Computed values

With PBEsol, we obtain for Y<sub>3</sub>Sc<sub>4</sub>GaN<sub>8</sub> (space group Pmmm, No. 47) a longest N bond length in the first coordination shell of 2.384 angstrom. With GFN1-xTB (tight binding), we obtain for rock-salt PbTe (+1% biaxial strain in the (001) plane) a volume of 30.8 Å^3/atom. In experiments on unstrained PbTe (Fm-3m), the volume is 33.73 Å³/atom (diffraction). Calculations on Si3Ge7C2 (space group Cm) with PET-OMAD-S (machine-learned potential) yield a lowest zone-center optical phonon frequency (negative if imaginary) of 58.24 cm^-1. Calculations on CuNi<sub>2</sub>O<sub>3</sub> (space group C2/m, No. 12) (-2.4% uniaxial strain along [001], other dimensions held) with SevenNet-l3i5 (machine-learned potential) yield a strain energy of 4.613 meV atom⁻¹ and a σ (uniaxial, tension positive) of -6.659 GPa. With GLLB-SC, we obtain for Ge2Y2Te5 (space group P-3m1) (-0.5% uniaxial strain along [1-100]) a computed smallest direct gap of 1.520 eV. With LDA, we obtain for fluorite-type LuH2 (space group Fm-3m) a volume of 9.9 Å^3/atom. Measurements on it find a volume of 10.62 Å³/atom (diffraction). With PBE, we obtain for AgCu<sub>2</sub>Sn (space group F-43m, No. 216) (on the lattice of AgCu2Ga) a density of states N(E) averaged over approximately E<sub>F</sub> ± 0.2 eV of 0.206 states/eV per atom and an avg. Fermi velocity v<sub>F</sub> of 12.82 10⁵ m/s. With PBE, we obtain for BeZnO<sub>2</sub> (space group P3m1, No. 156) (-1% uniaxial strain along [1-100]) a strain energy of 0.356 meV atom⁻¹ and a σ (uniaxial, tension positive) of -1.602 GPa. With r2SCAN, we obtain for β-Si3N4 (space group P63/m) (+3.6% uniaxial strain along [1-100]) a computed smallest direct gap of 5.168 eV. In experiments on unstrained Si3N4 (γ, spinel, Fd-3m), the band gap is 5.05 eV (direct). With EAM (force field), we obtain for Co<sub>2</sub>FeAl (space group Cmmm, No. 65) (Cmmm order with 67% unlike pairs) a volume of 12.1 Å^3/atom. Calculations on zircon-type ZrSiO<sub>4</sub> with PBEsol yield a reciprocal of the direction-averaged inverse hole effective mass of 2.323 m_e. With AM05, we obtain for Zn<sub>2</sub>SiO<sub>4</sub> (space group Fd-3m, No. 227) (remark: doubtful: it includes the strain energy of another functional's geometry) an E − E(Pbam) of -30.09 meV atom⁻¹. With PET-OMAD-S (machine-learned potential), we obtain for WSi<sub>3</sub>O<sub>8</sub> (space group C2, No. 5) (+2% uniaxial strain along [001]) a volume of 16.5 Å^3/atom. With PET-OMAD-S (machine-learned potential), we obtain for an ultrathin sheet of Ga<sub>2</sub>SeS a lowest zone-center optical phonon frequency (negative if imaginary) of 55.64 cm^-1. With B3LYP, we obtain for BaSrTi<sub>2</sub>O<sub>6</sub> (space group Fm-3m, No. 225) a computed smallest direct gap of 3.618 eV. Experiment gives BaSrTi2O6 (alloy, Pm-3m) a smallest direct gap of 3.96 eV (film, optical transmittance). Calculations on Co3Ni (space group P-6m2) with r2SCAN yield a magnetic moment of 1.47 μ_B/atom. With PBEsol, we obtain for LiBGeO4 (space group I-4) (+2.4% biaxial strain in the (001) plane) (remark: without LO-TO splitting) an ω<sub>max</sub>(Γ) of 914 cm^-1. With PBEsol, we obtain for Mg<sub>4</sub>SnSiO<sub>8</sub> (space group P3m1, No. 156) (+1.5% uniaxial strain along [0001]) an average electron effective mass of 0.41 m_e. Calculations on Ni<sub>3</sub>AgCu<sub>2</sub>Sn<sub>2</sub> (space group Cmmm, No. 65) (+1.6% biaxial strain in the (100) plane) with r2SCAN yield a density of states N(E) averaged over approximately E<sub>F</sub> ± 0.4 eV of 0.497 states/eV per atom. With PBE, we obtain for Ba3HfTi2O9 (space group Amm2) a volume of 13.7 Å^3/atom. With PBE+D3(BJ), we obtain for 1T-TaS2 (space group P-3m1) an E<sub>f</sub> of -1.15 eV/atom. Experiment gives TaS2 (P63/mmc) a formation enthalpy of -354 kJ/mol (powder, Kubaschewski's thermochemical tables). With r2SCAN, we obtain for Mg<sub>3</sub>P<sub>2</sub> (space group Pn-3m, No. 224) (on the lattice of Mg3As2) an average nearest-neighbor distance of 2.666 angstrom and a mean bond length between the P site and its 6 nearest neighbours of 2.666 angstrom. With SevenNet-l3i5 (machine-learned potential), we obtain for Sc<sub>2</sub>Co<sub>2</sub>N<sub>3</sub>Cl<sub>3</sub> (space group P-6m2, No. 187) (remark: not the ground state) an E<sub>f</sub> of -0.74 eV/atom. With PBE+D3, we obtain for GaAl7P8 (space group R3m) a computed smallest direct gap of 2.208 eV. With PBE, we obtain for Ga<sub>3</sub>PAs<sub>2</sub> (space group Imm2, No. 44) a volume of 23.0 Å^3/atom. With GFN1-xTB (tight binding), we obtain for GeSi<sub>4</sub>C<sub>4</sub>Sn (space group P3m1, No. 156) (at 2 GPa) a volume of 13.3 Å^3/atom. With PBE, we obtain for ZrNF (space group P4/nmm, No. 129) a computed VBM–CBM gap of 2.17 eV. Calculations on InAlPAs (space group R3m, No. 160) with r2SCAN yield a computed VBM–CBM gap of 1.30 eV. Calculations on PtAu (space group Pm-3m) with MACE-MPA-0 (machine-learned potential) yield a total energy with respect to the CuPt structure type of 100.7 meV atom⁻¹. With LDA, we obtain for Cr<sub>2</sub>Nb<sub>2</sub>C<sub>3</sub>Si (space group P3m1, No. 156) an E<sub>f</sub> of -0.26 eV/atom. With r2SCAN+D3(BJ), we obtain for Ga<sub>4</sub>Se<sub>3</sub>S (space group P3m1, No. 156) (-3% biaxial strain in the (0001) plane) an ε<sub>⊥</sub> (normal to the (0001) plane) of 1.508 %. With PBEsol, we obtain for La2CdMoO6 (space group R-3) a magnetic moment of 0.20 μ_B/atom.